DFT results

Mg2HfO4 (space group C2/m); r²SCAN; V/N: 13 A^3/atom
BaBiSbO6 (space group P312); r²SCAN; V/N: 17 A^3/atom
C10H10Br2N2 (space group P-1), at 2 GPa; HSE06+D3(BJ); V/N: 10 A^3/atom
Ca3InNSb2 (space group Immm); r²SCAN; V/N: 25 A^3/atom
C2H12Al2N2 (space group P21/c); r²SCAN+D3(BJ); V/N: 9 A^3/atom
Fe3CoPdMn (space group P3m1); r²SCAN; V/N: 13 A^3/atom
ZnGa2Se4 (space group Fd-3m), -4.5% [110] uniaxial strain; PET-OMat-S (machine-learned potential); V/N: 22 A^3/atom
Mo7Ni (space group Im-3m); PBEsol; V/N: 15 A^3/atom
RuRh (space group P-3m1); PBEsol; V/N: 13 A^3/atom
Pb5ZnSe6 (space group C2/m), +2% uniaxial strain along [001]; PET-OMAD-S (machine-learned potential); V/N: 27 A^3/atom
C3H9ClSi (space group P2_1/m), at 4 GPa; HSE06+D3; V/N: 9 A^3/atom [lab value: C3H9ClSi (P21/m) at ambient pressure: volume 11.72 Å³/atom (157 K, diffraction)]
BaCa5O6 (space group C2/m), +1.5% biaxial strain parallel to (001); SevenNet-l3i5 (machine-learned potential); V/N: 16 A^3/atom
La2Ni2SnSiAs2 (space group P4mm); r²SCAN; V/N: 22 A^3/atom
Sc2S2Se (space group Immm); r²SCAN; V/N: 23 A^3/atom
Al5PAs2Sb2 (space group I-4m2); PBEsol; V/N: 25 A^3/atom
V2SiN2S2 (space group P-6m2); PBEsol; V/N: 11 A^3/atom
Ca3Ni8Cd (space group R3m), at 5 GPa; SOGGA; V/N: 14 A^3/atom
Ta8Nb2Pt (space group C2/m); PET-OMat-S (machine-learned potential); V/N: 18 A^3/atom
Nb8Cu (space group I4/mmm); GFN1-xTB (tight binding); V/N: 18 A^3/atom
Fe2Pt (space group P-3m1), at 5 GPa; HSE06; V/N: 14 A^3/atom
Ti3Co3GeSi2 (space group P-6), +1.5% [0001] uniaxial strain; PBEsol; V/N: 13 A^3/atom
NbSn2 (space group Fddd), +0.8% biaxial strain parallel to (001); PET-OMat-S (machine-learned potential); V/N: 23 A^3/atom [lab value: unstrained NbSn2 (Fddd): volume 22.12 Å³/atom (diffraction)]
SiAs2O7 (space group P6_3/m); PBEsol; V/N: 13 A^3/atom
ordered Bi2Se0.5S0.5 (space group P-3m1); optPBE-vdW; V/N: 31 A^3/atom